Calculated properties

| Formula | Space group | Case | Method | Remark | Result | measured |
|---|---|---|---|---|---|---|
| RbY2AsTe2 | P-3m1 | - | r²SCAN+rVV10 | - | magnetic moment 0.0 μ_B/atom | - |
| Ba1 La1 Mg1 O6 Sb1 | Pc | (111) slab | r²SCAN | may be polar | surface energy per unit area 1.5 J/m² | - |
| Ag1 Mg2 Pd2 | P4/mbm | - | r²SCAN | - | magnetic moment 0.0 μ_B/atom | - |
| Be1 H4 K2 | Pnma | - | r²SCAN | - | G-modulus 15 GPa; Young's modulus E 36 GPa | - |
| Ba2 Nb1 O14 Re2 V1 | R3 | - | r²SCAN | - | E_f -2.5 eV atom⁻¹ | - |
| orthorhombic gadolinium orthoferrite | - | - | r²SCAN | - | ρ 7.56 g cm⁻³; energy above the convex hull of competing phases -4 meV per atom; cohesive energy Ec 6.20 eV atom⁻¹ | density 7.52 g/cm³ (orthorhombic perovskite) |
| Al2 As4 Cd1 Sn1 | I-4 | - | r²SCAN+rVV10 | - | G-modulus 34 GPa; Young's modulus E 88 GPa | - |
| K2CdO2 | Pbcn | - | r²SCAN+rVV10 | - | volume 19 Å^3/atom | volume 19.20 Å³/atom (diffraction) |
| As4 Ba1 Ta10 W12 | P4/mmm | - | r²SCAN+rVV10 | - | E_f -0.3 eV atom⁻¹ | - |
| wurtzite-kesterite Ag2ZnSiS4 | - | - | HSE | - | E_f -0.6 eV atom⁻¹ | - |
| Co2Si-type dinickel germanide | - | - | r²SCAN | - | bulk modulus K 185 GPa | - |
| Li1 O12 Sr9 Tl5 | P31m | - | r²SCAN+rVV10 | - | magnetic moment 0.0 μ_B/atom | - |
| Mg4 O7 Zn3 | C2/m | - | r²SCAN | - | bulk modulus K 177 GPa | - |
| Al1 N3 Nd2 | C2/c | - | r²SCAN | - | G-modulus 78 GPa; Young's modulus E 199 GPa | - |
| InAl2Sb3 | Cmc21 | interstitial H | r²SCAN+rVV10, against HSE06's band edges | - | donor level below the CBM 0.96 eV; defect acceptor level above the valence band edge 0.39 eV; deepest defect energy level (above the VBM or below the CBM, whichever is closer) 0.39 eV; defect formation energy of interstitial hydrogen in the +1 charge state for EF at the top of the valence band 1.50 eV | - |
| Cu1 Lu6 Pt7 | R-3 | (11-20) slab | r²SCAN | - | E_vac − EF 3.8 eV | - |
| Cd2 Ga1 N2 Zr4 | R3m | (0001) slab, slab: large | r²SCAN | - | *CO adsorption energy ΔE from r2SCAN -0.35 eV | - |
| HgBeF4 | I41/a | - | r²SCAN | - | E_f -2.5 eV atom⁻¹ | - |
| NiAs-type titanium arsenide | - | - | r²SCAN+rVV10 | - | magnetic moment 0.0 μ_B/atom | - |
| Al3 Eu1 F24 In11 Mg1 | Cmmm | - | HSEsol | the magnetic order is undecided | maximum magnetic moment on an individual atom 6.77 μB; magnetization 0.12 T; energy of the lowest non-ferromagnetic order relative to the ferromagnetic state 0.0 meV per magnetic atom | - |
| alpha-tellurium dioxide | P41212 | (100) slab | r²SCAN+rVV10 | - | surface energy per unit area 0.7 J/m² | - |
| BeSiB2N4 | Pmn21 | - | GW (G0W0 from r²SCAN) | - | calculated bandgap energy 6.9 eV | - |
| beta-copper(I) selenide | - | (331) slab | r²SCAN | - | surface energy per unit area 0.0 J/m² | - |
| La2 Si1 Te3 Th1 | P212121 | (110) slab | r²SCAN | - | molecular H2 adsorption energy (DFT, r2SCAN) -0.12 eV | - |
| BaCaAgIO6 | Pc | (011) surface | r²SCAN | may be polar | surface energy per unit area 0.7 J/m² | - |
| CsNaLu2Te4 | R-3m | - | HSE | - | calculated bandgap energy 1.9 eV | - |
| K1 Pt4 Th1 | R32 | - | r²SCAN | - | E_f -0.8 eV atom⁻¹ | - |
| BaMg3GeN4 | I4/m | - | r²SCAN | - | bulk modulus K 119 GPa | - |
| K2 P1 Pt8 | Amm2 | - | GGA-PBEsol | - | G-modulus 60 GPa; Young's modulus E 159 GPa | - |
| As1 B4 P3 | Pmn21 | - | r²SCAN | - | E_f -0.4 eV atom⁻¹ | - |
| C8 Er1 Mo15 | P1 | - | GGA-PBEsol | - | G-modulus 148 GPa; Young's modulus E 379 GPa | - |
| Lu1 Mg1 O6 Sc1 Ti1 | R-3 | - | r²SCAN | - | E_f -3.5 eV atom⁻¹ | - |